r2SCAN run on Au3 La4 Si3 Zn4 (Amm2, orthorhombic) finished: volume = 22.1 Å³/atom
r2SCAN+rVV10 run on Ag1 Cs2 F6 Ga1 (Fm-3m, cubic) finished: volume = 16.6 Å³/atom
r2SCAN run on Ca2 O6 Re1 Tc1 (P-1, triclinic) finished: volume = 11.6 Å³/atom
r2SCAN+rVV10 run on BiF3 (R-3c) finished: volume = 17.8 Å³/atom; vs experimental value: BiF3 (Fm-3m): volume 12.10 Å³/atom (295 K, diffraction)
PBE run on Mg6 Sb2 Si1 Te1 (Cmmm, orthorhombic) finished: volume = 28.1 Å³/atom
r2SCAN run on Hf1 P1 Sc3 (Pbcm, orthorhombic) finished: volume = 21.2 Å³/atom
r2SCAN+rVV10 run on BaNi2Ge2 (Cmcm) finished: volume = 20.2 Å³/atom
r2SCAN run on As1 Co1 Fe2 (F-43m, cubic) finished: volume = 11.6 Å³/atom
r2SCAN+D3 run on Bi3 K3 O8 (Pm, monoclinic) finished: volume = 16.4 Å³/atom
r2SCAN run on B1 ScSb finished: volume = 25.4 Å³/atom; vs experimental value: volume 24.87 Å³/atom (diffraction)
r2SCAN run on V5Se4 (I4/m) finished: volume = 18.2 Å³/atom
r2SCAN+U run on MoF5 (C2/m) finished: volume = 14.6 Å³/atom; vs experimental value: volume 14.65 Å³/atom (diffraction)